DFT results

crystal	symmetry	case	method	remark	result	experimental value
orthorhombic intermetallic Mo2WPt6Cu3	Cmmm, #65	-	WC	-	computed energy band gap 0.00 eV	-
tetragonal intermetallic IrRhNi4Al6	I4mm, #107	-	MS2	-	N(E) within ~0.4 eV of E_F 0.441 states/eV per atom	-
Ta2PdSb3	P-4m2	-	BLYP	-	V/N 22.1 Å3/atom	-
Hf4CP	I41md	-	MS0	-	N(E) within ~0.4 eV of E_F 0.442 states/eV per atom	-
Al5As4Sb	I-4	+0.75% uniaxial strain along [001]	GFN1-xTB (tight binding)	-	E(ε) − E(0) 0.183 meV atom⁻¹; axial stress under uniaxial loading (tensile positive) 0.339 GPa	-
Ag2Bi2ZrO4Se2	I4/mmm	+1.5% biaxial strain in the (001) plane	BEEF-vdW	doubtful	imaginary part of the refractive index at 589 nm 0.836	-
monoclinic intermetallic Cu4LiAl	C2/m, #12	-	HISS	doubtful: it relaxed to a cell whose proportions differ from the given one's by over 8%	computed energy band gap 0.00 eV	-
trigonal intermetallic CoMn	P3m1, #156	-	TPSS	-	N(E) within ~0.2 eV of E_F 1.177 states/eV per atom; mean carrier speed at the Fermi energy 2.742 10⁵ m/s; spin polarization near the Fermi level -11.88 %; maximum local spin moment 1.508 μ_B	-
orthorhombic La4PdPtN4 (lanthanum palladium platinum nitride)	Cmmm, #65	-	HSE06	-	computed energy band gap 0.42 eV	-
monoclinic K2N2Cl	C2/m, #12	-	PET-OMAD-S (machine-learned potential)	-	incompressibility 18 GPa	-
tetragonal germanium disulfide	I-42d, #122	-	RS-DDH	-	computed energy band gap 4.11 eV	GeS2 (amorphous): optical gap 3.2 eV (298 K, approximate)
cubic intermetallic TbNi4Au	F-43m, #216	-	PBEsol	-	computed energy band gap 0.00 eV	-
Ag4Cu3Al	I4/mmm	-	PBEsol	-	V/N 14.4 Å3/atom	-
cubic Ba2MgSeO6	Fm-3m, #225	-	MACE-MPA-0 (machine-learned potential)	-	shear modulus (VRH average) 68.96 GPa; Hill Young's modulus E_H 173.4 GPa; elastic modulus C11 173.0 GPa; elastic modulus C12 91.97 GPa; elastic modulus C44 98.48 GPa; ν_H 0.257	-
trigonal GeSb4S7	P-3m1, #164	+1.5% biaxial strain in the (0001) plane, other dimensions held	rev-vdW-DF2	-	E(ε) − E(0) 3.863 meV atom⁻¹; avg. in-plane stress (+ = tension) 1.807 GPa	-
monoclinic C6H14O5	C2, #5	-	rVV10	-	V/N 7.7 Å3/atom	volume 7.92 Å³/atom (296 K, diffraction)